DFT results

According to MACE-MPA-0 (machine-learned potential), rhombohedral Co2Cu3 (R-3m) (+3% biaxial strain in the (0001) plane) has a volume of 12 Å3/atom. At the DFT (PBEsol) level, RuFe2Ni (P4/mmm) (+3% uniaxial strain along [001], other dimensions held) shows a computed band gap E_g of 0.0 eV. At the r2SCAN meta-GGA level, SnGeSi2O8 (Pm) (-0.75% biaxial strain in the (100) plane) shows a volume of 9 Å3/atom. At the optB88-vdW level, tetragonal ZnSnAs2 (P-4m2) (remark: without LO-TO splitting) shows a highest Γ-point phonon frequency of 230 1/cm. At the PET-MAD-S 1.6 (machine-learned potential) level, cubic Lu2AgTl (Fm-3m) (at 6 GPa) (remark: without LO-TO splitting) shows a highest Γ-point phonon frequency of 119 1/cm. At the PET-OMat-S+D3(BJ) (machine-learned potential) level, trigonal Sn3S5Se (P3m1) shows an elastic tensor component C44 of 7.21 GPa and a ν (Hill average) of 0.283. At the DFT (PBEsol) level, spinel Ni2GeO4 (+1.5% biaxial strain in the (001) plane) (remark: doubtful) shows a m_e* of 0.77 m0. According to LAK, In2Al3As5 (R3m) has a hole effective mass m_h* harmonically averaged over directions of 0.240 m0. According to rev-vdW-DF2, Ca2CuO2Cl2 (I4/mmm) has a computed band gap E_g of 0.0 eV. Experiment gives it a band gap of 2.0 eV (single crystal, 77 K, scanning tunnelling spectroscopy). According to PBE+D3(BJ), rhombohedral La2CF (R-3m) has an electronic density of states near the Fermi level (within about 0.2 eV) of 0.334 states/eV per atom and a Fermi velocity averaged over the Fermi surface of 6.066 10⁵ m/s. At the DFT (PBE) level, tetragonal Be3HgO4 (I-42m) shows a minimum optical phonon frequency ω_min at the Γ point (imaginary modes negative) of 142.1 1/cm. According to DFT-LDA, MgZnSe2 (Pmc21) (remark: without LO-TO splitting) has a highest Γ-point phonon frequency of 305 1/cm. At the AM05 level, cubic Mo (Im-3m) shows an electronic density of states near the Fermi level (within about 0.2 eV) of 0.603 states/eV per atom, a Fermi velocity averaged over the Fermi surface of 8.109 10⁵ m/s, a G_Hill of 129.8 GPa, a Hill Young's modulus E_H of 337.6 GPa, an elastic tensor component C11 of 502.6 GPa and an elastic tensor component C12 of 172.6 GPa. In experiments on it, the shear modulus is 125.6 GPa (bcc, polycrystal, 298 K), the Young's modulus is 329 GPa (bcc), the C11 is 465 GPa (body-centered cubic, quoted earlier experiment) and the C12 is 172.4 GPa (single crystal, 298 K, adiabatic). According to DFT (PBE), FePd (R-3m) has an electronic density of states near the Fermi level (within about 0.2 eV) of 0.932 states/eV per atom, a degree of spin polarisation around E_F of -68.51 % and a maximum atom-resolved spin moment of 2.920 μB. In experiments on FePd (CuAuI type, P4/mmm), the ordered moment is 2.85 μB (for Fe). At the AM05 level, hexagonal MnFeAs (P-62m) shows a net magnetic moment μ of 1.5 μB per atom. At the DFT (PBEsol) level, α-Ga4GeO8 (C2/m) (+2.25% shear strain between [010] and [001]) shows a computed band gap E_g of 2.3 eV. At the DFT (PBEsol) level, cubic MnZn (Pm-3m) shows a length of lattice vector a of 2.941 Å, a theoretical density of 7.858 g/cm^3 and a ⟨d_NN⟩ of 2.547 Å. Experimentally, MnZn (Pm-3m) has a = 3.07 Å (diffraction). According to HSE06+D3(BJ), MgSnO2 (P4mm) (at 4 GPa) has a computed band gap E_g of 1.6 eV. At the PBE+D3(BJ) level, monoclinic W2Mo2Se3Te5 (Pm) (+1.5% biaxial strain in the (001) plane) shows a volume of 23 Å3/atom. At the SCAN level, trigonal WMoS3Te (P3m1) shows a computed band gap E_g of 0.5 eV. At the DFT (PBEsol) level, orthorhombic Pd2GaSb (Pmn21) (on the lattice of Ni2GaSb) shows an electronic density of states near the Fermi level (within about 0.2 eV) of 0.215 states/eV per atom. At the revPBE level, cubic SiSn (F-43m) shows a volume of 29 Å3/atom. At the DFT (PBEsol) level, tetragonal MnNiCoPd (P4mm) shows a net magnetic moment μ of 1.6 μB per atom. According to DFT-LDA, tetragonal RbTaO3 has a transverse elastic wave velocity in the polycrystal of 3.863 km/s and a Debye temperature from elastic wave velocities of 546.1 K.